InSe (R3m): calculated and measured properties

### Formation energy
| source | value | notes |
|---|---|---|
| SevenNet-l3i5+D3(BJ) (machine-learned potential) | -0.487 eV/atom | calculated |
| r²SCAN+D3(BJ) | -0.664 eV/atom | calculated |
| PBE+D3(BJ) | -0.487 eV/atom | calculated |
| HSE06+D3 | -0.596 eV/atom | calculated |
| PBE+D3 | -0.58 eV/atom | calculated |
| LDA | -0.496 eV/atom | calculated |
| PET-MAD-S 1.6+D3(BJ) (machine-learned potential) | -0.671 eV/atom | calculated |
| optB88-vdW | -0.527 eV/atom | calculated |
| PET-OMat-S+D3(BJ) (machine-learned potential) | -0.49 eV/atom | calculated |
| PET-OMAD-S+D3(BJ) (machine-learned potential) | -0.428 eV/atom | calculated |
| measured | -118 kJ/mol, or -0.6114 eV/atom | formation enthalpy, powder, 298 K, standard enthalpy from Barin's thermochemical tables |

### Static dielectric constant
| source | value | notes |
|---|---|---|
| HSE06+D3 | 9.7 | calculated |
| measured | 7.8 | along c |
| measured | 10.3 | layered, in the basal plane, reflectivity |

### Lattice constant a
| source | value | notes |
|---|---|---|
| PBE+D3(BJ) | 4.025 Å | calculated |
| measured | 4 Å | γ-3R, single crystal |
| measured | 4.002 Å | γ, single crystal |
| measured | 4.001 Å | γ, single crystal |
| measured | 4.015 Å | rhombohedral |

### Density
| source | value | notes |
|---|---|---|
| HSE06+D3 | 5.72 g/cm³ | calculated |
| PBE+D3(BJ) | 5.543 g/cm³ | calculated |
| measured | 5.59 g/cm³ | rhombohedral |
| measured | 5.53 g/cm³ | rhombohedral |

### Electron mass
| source | value | notes |
|---|---|---|
| GLLB-SC | 0.1 m_e | calculated |
| PBE+D3(BJ) | 0.067 m_e | calculated |
| measured | 0.081 m_e | layered, along c, cyclotron resonance |
| measured | 0.138 m_e | gamma polytype, rhombohedral, in the basal plane, cyclotron mass measurement |

### Highest zone-center phonon (calculated without LO-TO splitting)
| source | value | notes |
|---|---|---|
| CHGNet 0.3.0+D3(BJ) (machine-learned potential) | 166.3 cm⁻¹ | calculated |
| PBE+D3(BJ) | 224 cm⁻¹ | calculated |
| HSE06+D3 | 237 cm⁻¹ | calculated |
| PBE+D3 | 220.3 cm⁻¹ | calculated |
| SevenNet-l3i5+D3(BJ) (machine-learned potential) | 212.6 cm⁻¹ | calculated |
| measured | 225 cm⁻¹ | γ (3R), single crystal, A1 nonpolar mode, Raman scattering |
| measured | 227 cm⁻¹ | gamma (layered), Raman |

### Direct gap
| source | value | notes |
|---|---|---|
| r²SCAN | 0.73 eV | calculated |
| r²SCAN+D3(BJ) | 0.73 eV | calculated |
| optB86b-vdW | 0.24 eV | calculated |
| GLLB-SC | 0.86 eV | calculated |
| HSE | 1.06 eV | calculated |
| rev-vdW-DF2 | 0.23 eV | calculated |
| SCAN | 0.59 eV | calculated |
| PBEsol+D3 | 0.19 eV | calculated |
| PBEsol+D3(BJ) | 0.24 eV | calculated |
| PBE+D3 | 0.31 eV | calculated |
| TPSS | 0.44 eV | calculated |
| LDA | 0.20 eV | calculated |
| GGA-PBE | 0.33 eV | calculated |
| HSE06+D3 | 1.13 eV | calculated |
| measured | 1.35 eV | smallest direct gap, rhombohedral |

### Band gap
| source | value | notes |
|---|---|---|
| optB88-vdW | 0.21 eV | calculated |
| r²SCAN+D4 | 0.73 eV | calculated |
| revPBE+D3(BJ) | 0.39 eV | calculated |
| HSE | 1.06 eV | calculated |
| r²SCAN | 0.73 eV | calculated |
| PBE+D3(BJ) | 0.32 eV | calculated |
| PBE0@PBE | 1.48 eV | calculated |
| HSE06@PBE | 0.89 eV | calculated |
| r²SCAN+D3(BJ) | 0.73 eV | calculated |
| LDA | 0.19 eV | calculated |
| GGA-PBE | 0.33 eV | calculated |
| PBEsol+D3 | 0.19 eV | calculated |
| GLLB-SC | 0.86 eV | calculated |
| PBE+D3 | 0.31 eV | calculated |
| measured | 1.29 eV | γ |
| measured | 1.32 eV | rhombohedral, indirect |
| measured | 1.26 eV | 300 K, Photoluminescence |
| measured | 1.22 eV | modulated reflectance at room temperature |

### Electronic dielectric constant
| source | value | notes |
|---|---|---|
| r²SCAN with independent particles and HSE06's gap | 7.79 | calculated |
| r²SCAN, on the structure from HSE06+D3 | 7.61 | calculated |
| HSE06+D3 | 7.32 | calculated |
| measured | 7.4 | in the basal plane |
| measured | 7.34 | layered, in the basal plane, reflectivity |

### Lattice constant c
| source | value | notes |
|---|---|---|
| PBE+D3(BJ) | 24.82 Å | calculated |
| measured | 24.946 Å | γ-3R, single crystal |
| measured | 24.961 Å | γ, single crystal |